Volume: theory against experiment

### LiAg3Ir2O6 (C2/m)
| source | value | notes |
|---|---|---|
| expt. | 12.60 Å³/atom | 298 K, diffraction |
| MACE-MPA-0 (machine-learned potential) | 13.1 Å³/atom | calculated |
| PBE | 13.05 Å³/atom | calculated |
| r2SCAN | 12.66 Å³/atom | calculated |

### Sr2Rh5B4 (Fmmm)
| source | value | notes |
|---|---|---|
| expt. | 14.64 Å³/atom | diffraction |
| r2SCAN | 14.26 Å³/atom | calculated |
| PBE | 14.47 Å³/atom | calculated |
| the RPA on the volume (on r2SCAN's orbitals) | 14.19 Å³/atom | calculated |

### C8H5NiS5 (P21)
| source | value | notes |
|---|---|---|
| expt. | 14.36 Å³/atom | 293 K, diffraction |
| r2SCAN+rVV10 | 13.71 Å³/atom | calculated |
| r2SCAN+D3(BJ) | 13.83 Å³/atom | calculated |
| rVV10 | 13.81 Å³/atom | calculated |

### Na2FeC5N6H4O3 (Pnnm)
| source | value | notes |
|---|---|---|
| expt. | 13.42 Å³/atom | 11 K, diffraction |
| expt. | 13.72 Å³/atom | 293 K, diffraction |
| expt. | 13.47 Å³/atom | 100 K, diffraction |
| PBEsol | 13.53 Å³/atom | calculated |
| r2SCAN | 13.4 Å³/atom | calculated |
| PET-MAD-S 1.6 (machine-learned potential) | 13.22 Å³/atom | calculated |

### Mn(SO2)2(AsF6)2 (Fdd2)
| source | value | notes |
|---|---|---|
| expt. | 14.80 Å³/atom | diffraction |
| r2SCAN+U | 14.69 Å³/atom | calculated |

### Np2N3 (Ia-3)
| source | value | notes |
|---|---|---|
| expt. | 15.10 Å³/atom | 298 K, diffraction |
| r2SCAN | 15.3 Å³/atom | calculated |

### C5H10N2O2 (P21/c)
| source | value | notes |
|---|---|---|
| expt. | 9.00 Å³/atom | 296 K, diffraction |
| r2SCAN+rVV10 | 8.52 Å³/atom | calculated |

### C4H8I4Sn (P-421c)
| source | value | notes |
|---|---|---|
| expt. | 19.25 Å³/atom | 298 K, diffraction |
| HSE06+D3 | 19.62 Å³/atom | calculated |
| r2SCAN+D3(BJ)-ATM+SOC | 18.85 Å³/atom | calculated |
| LDA | 16.79 Å³/atom | calculated |